Simulation summary

formula	symmetry	lab value	method	remark	top optical phonon [cm⁻¹]
wurtzite InN	P6<sub>3</sub>mc	InN (F-43m): highest zone-centre phonon 457 cm⁻¹ (film, Raman scattering)	revTPSS	without LO-TO splitting	553
rock-salt YbS	Fm-3m	zone-centre TO phonon 199 cm⁻¹ (IR)	RPBE	without LO-TO splitting	195
pyrochlore La<sub>2</sub>Hf<sub>2</sub>O<sub>7</sub>	-	highest zone-centre phonon 755 cm⁻¹ (pyrochlore, powder, highest Raman-active mode, F2g, Raman spectroscopy)	PBEsol, harmonic, on the crystal relaxed again in that	without LO-TO splitting	747
rhombohedral RbClO<sub>3</sub>	R3m	-	r2SCANh	without LO-TO splitting	977